AgZr in P-3m1 by AM05 => DOS near EF (about ±0.2 eV) 0.883 states/eV per atom
Sr4MgO5 in I4/mmm by hybrid DFT (HSE06) => calculated direct band gap 4.637 eV
Pd2Si in Immm by PET-OMat-S (machine-learned potential) => atomic volume 14.4 Å³/atom [measured: Pd2Si (P-62m): volume = 13.94 Å³/atom (diffraction)]
Rh2CuGa in Fm-3m by mBEEF => DOS near EF (about ±0.2 eV) 0.816 states/eV per atom, average Fermi velocity 4.214 10⁵ m/s
Co2PtNi in I4/mmm, -3% (100) biaxial strain, out-of-plane dimension fixed by PET-OMat-S (machine-learned potential) (remark: without LO-TO splitting) => ω_max(Γ) 280 cm^-1
SrTiF6 in Fm-3m by HSE06+BSE => lowest direct exciton binding energy 3.993 eV, lowest bright exciton energy 4.374 eV, RI at 589 nm (incl. excitons) 1.529
Y2PdGa in P4/mmm by hybrid DFT (HSE06) (remark: doubtful: it includes the strain energy of another functional's geometry) => formation enthalpy -0.85 eV/atom
2H-InAs, ε_[11-20] = -1%, uniaxial by DFT (LDA) (remark: without LO-TO splitting) => ω_max(Γ) 222 cm^-1 [measured: InAs (P63mc): highest zone-centre phonon = 217.2 cm⁻¹ (nanostructure, 78 K, Raman scattering)]
B19 TiPd in Pmma, +1.2% equibiaxial strain in (100) by BEEF-vdW => DOS near EF (about ±0.2 eV) 1.350 states/eV per atom, average Fermi velocity 2.633 10⁵ m/s, strain energy per atom 2.753 meV per atom, average in-plane normal stress (+ tensile, − compressive) 2.540 GPa
BAl4PSb4 in R3m by MACE-MPA-0 (machine-learned potential) => atomic volume 25.5 Å³/atom
Al2GeSe in I-42d, +2% equibiaxial strain in (001) by DFT-PBEsol (remark: doubtful) => relative permittivity εr (electronic contribution, averaged over directions) 11.22, static refractive index n(0) averaged over directions 3.349
NaAcSbH in P-6m2, +2% uniaxial strain along [0001] by rVV10 (remark: without LO-TO splitting) => ω_max(Γ) 761 cm^-1
Cr2MoRh6Pt3 in C2/m by BLYP => DOS near EF (about ±0.4 eV) 1.058 states/eV per atom, spin polarisation in the vicinity of the Fermi level 36.43 %, maximum spin magnetic moment on a single atom 2.448 μB
SnPb3STe2Se in Pm by DFT-PBEsol (remark: doubtful: the gap is so narrow that the bands may be inverted) => mh* (harmonic average over directions) 0.149 m_0
WPtCd in P4/nmm, +1.5% equibiaxial strain in (001) by DFT-PBEsol => DOS near EF (about ±0.2 eV) 0.495 states/eV per atom, strain energy per atom 8.999 meV per atom, average in-plane normal stress (+ tensile, − compressive) 5.213 GPa
CaPdPtGa2 in I-4m2 by hybrid DFT (HSE06) => DOS near EF (about ±0.2 eV) 0.392 states/eV per atom
MgAgNiAl in F-43m by PBEsol+DMFT => long-time d-shell moment in the paramagnet (maximum over sites) 0.041 μB, largest instantaneous d-shell magnetic moment 0.903 μB, quasiparticle mass enhancement 1.153
CrSnO2 in P63/mmc, +1.5% biaxial strain in the (11-20) plane, other dimensions held by DFT-PBEsol => maximum spin magnetic moment on a single atom 2.564 μB, strain energy per atom 6.059 meV per atom, average in-plane normal stress (+ tensile, − compressive) 4.793 GPa
half-Heusler TaIrGe, +1.6% equibiaxial strain in (110) by hybrid DFT (HSE06) => calculated direct band gap 2.226 eV
Hg2Mg4SeTe5 in P3m1, +1.6% uniaxial strain along [11-20], other dimensions held by evGW@r²SCAN => calculated direct band gap 0.810 eV
CdMnSn in P4/nmm by DFT (LDA) (remark: not the ground state) => DOS near EF (about ±0.4 eV) 0.794 states/eV per atom, maximum spin magnetic moment on a single atom 3.231 μB
TaTi3C2N2 in I4/mmm by PET-OMAD-S (machine-learned potential) (remark: without LO-TO splitting) => ω_max(Γ) 701 cm^-1
LiLuZn in P-62m by MS-B86bl => formation enthalpy -0.15 eV/atom
PtSe2Br6 in P-1 by HSE06+D3(BJ) => effective mass of electrons 0.50 m_0